Simulation summary

Within r²SCANh, PtHg (space group P4/mmm) is found to have a θD of 186 K. When PtHg (tetragonal, P4/mmm) is measured, the Debye temperature is 206 K (199Hg Mössbauer recoil-free fraction).
CdO (space group Fm-3m) was studied in B3LYP, where its θD equals 350 K. In the lab, CdO (Fm-3m) shows a Debye temperature of 255 K (NaCl structure, diffraction, divalent-ion scattering factors, X-ray Debye-Waller factors).
Within PBE0, chalcopyrite CuGaSe2 (space group I-42d, #122) is found to have a θD of 284 K. As measured, it has a Debye temperature of 280 K (chalcopyrite).
rubidium-intercalated graphite (RbC8) was studied in HSEsol, where its θD equals 770 K. Experiment gives it a Debye temperature of 361.9 K (calorimetric, low-temperature calorimetry).
full-Heusler Ni2HfSn (space group Fm-3m) was studied in B3LYP, where its θD equals 279 K. Measurements on Ni2HfSn (Fm-3m) find a Debye temperature of 280 K (calorimetric, low-temperature specific heat).
Within HSE06+D3, B1 NaBr is found to have a θD of 237 K. As measured, NaBr (Fm-3m) has a Debye temperature of 225 K (cubic, single crystal).
Within HSE06, hcp Tm (remark: perhaps far from converged in the k-mesh) is found to have a θD of 208 K. Experiment gives it a Debye temperature of 200 K (compiled low-temperature limit).
FeGa3 (space group P42/mnm, #136) was studied in HSE06, where its θD equals 446 K. Experimentally, it has a Debye temperature of 382 K (single crystal, calorimetric, T^3 term of heat capacity below 3 K).
Within r²SCAN0, HgCr2Se4 (space group Fd-3m) is found to have a θD of 259 K. When HgCr2Se4 (Fd-3m) is measured, the Debye temperature is 540 K (spinel, high temperature range).
Within PBE0, InN is found to have a θD of 400 K. Measurements on it find a Debye temperature of 660 K (wurtzite, calorimetric, calorimetry).
Within HSEsol, PdIn (space group Pm-3m, #221) is found to have a θD of 255 K.
Within r²SCAN0, LuNiSi3 (space group Cmmm, #65) is found to have a θD of 513 K.
rock-salt CaO (space group Fm-3m) was studied in HSEsol, where its θD equals 687 K. In the lab, CaO (Fm-3m) shows a Debye temperature of 673 K (rock salt, single crystal, 298 K, from elastic constants, Hill average from single-crystal constants).
zinc-blende CdS (space group F-43m) was studied in r²SCAN0, where its θD equals 224 K. When CdS (wurtzite, P63mc) is measured, the Debye temperature is 219 K (0 K).
Within B3LYP, W (space group Im-3m) is found to have a θD of 379 K. Experimentally, it has a Debye temperature of 400 K (low-temperature value).
Within r²SCANh, Ca2CuO3 (space group Immm, #71) is found to have a θD of 590 K. As measured, it has a Debye temperature of 521 K (single crystal, calorimetric, heat capacity).
Cu3Au-type HfRh3 was studied in r²SCAN0, where its θD equals 444 K. As measured, HfRh3 (Pm-3m) has a Debye temperature of 400 K (calorimetric, annealed 3 h at 1700 C).
Within HSE06, chalcopyrite ZnSnAs2 (space group I-42d) is found to have a θD of 287 K. When it is measured, the Debye temperature is 271 K (from data near 4 K, thermal conductivity).
Within HSE06, rocksalt EuS is found to have a θD of 277 K. In the lab, EuS (Fm-3m) shows a Debye temperature of 262 K (cubic).
Within B3LYP, rock-salt LaN (space group Fm-3m) is found to have a θD of 408 K. As measured, it has a Debye temperature of 300 K (B1, calorimetric, computed per mole of metal atoms, not per mole of all atoms, low-temperature specific heat).
Within B3LYP, α-NbO2 (space group I41/a) is found to have a θD of 602 K. In experiments on it, the Debye temperature is 596 K (low-temperature phase (distorted rutile), from elastic constants).
Within r²SCANh, alunite (KAl3(SO4)2(OH)6) is found to have a θD of 674 K.
Within HSE06, NdAlGe (space group I41md, #109) is found to have a θD of 367 K.
Within HSE06+D3, BiCuOSe (space group P4/nmm) is found to have a θD of 294 K. In the lab, BiCuOSe (P4/nmm) shows a Debye temperature of 243 K (polycrystal, from elastic constants, from ultrasonic speeds of sound).